Computed values

1. CaSc2HfO6 (R-3): PBEsol+U average volume per atom 13.8 Å^3/atom
2. Ag2Al2S3O (Pc): LDA electron band mass 0.23 m0
3. BaGa2Ge2 (I4/mmm): PET-OMat-S (machine-learned potential) bulk modulus 46 GPa
4. Ta4SnC2P (P-6m2): PBEsol N(E) within ~0.2 eV of EF 0.389 states/eV per atom, Hill shear modulus 104.6 GPa, modulus of elasticity (Hill average) 269.6 GPa, elastic tensor component C11 329.6 GPa, elastic tensor component C12 114.8 GPa, elastic tensor component C13 176.7 GPa
5. ScZn2Al3 (P6/mmm): HSE03 N(E) within ~0.2 eV of EF 0.343 states/eV per atom
6. TiO2-II (Pbcn), sheared by +5.4% between the [001] and [100] axes: PBEsol calculated bandgap 2.61 eV [experimental value: TiO2 (Pbcn): optical gap = 3.18 eV (nanostructure, roughly, taken as an indirect gap, at an unstated temperature, by EELS and diffuse reflectance, on a nanocrystalline powder)]
7. ZnGeN2 (R3m): RPA@r2SCAN heat of formation -0.11 eV per atom
8. BaRhO6I (P312), sheared by +6.75% between the [11-20] and [0001] axes: r²SCAN average nearest-neighbor distance 2.003 Å, shortest center-to-vertex distance in the I coordination polyhedron 1.911 Å, maximum distance from I to its first-shell neighbors 1.916 Å
9. ZnTiF6 (Fm-3m): r²SCAN heat of formation -3.28 eV per atom
10. Mg2Cd3S5 (R-3m), -2% (10-10) biaxial strain: PBEsol strain energy 7.380 meV per atom, mean in-plane normal stress in the tension-positive convention -3.224 GPa
11. Ni2AuAg3 (P4/mmm): optB88-vdW average volume per atom 15.3 Å^3/atom
12. CaAg2GaS4 (I-42m): r²SCAN average volume per atom 20.9 Å^3/atom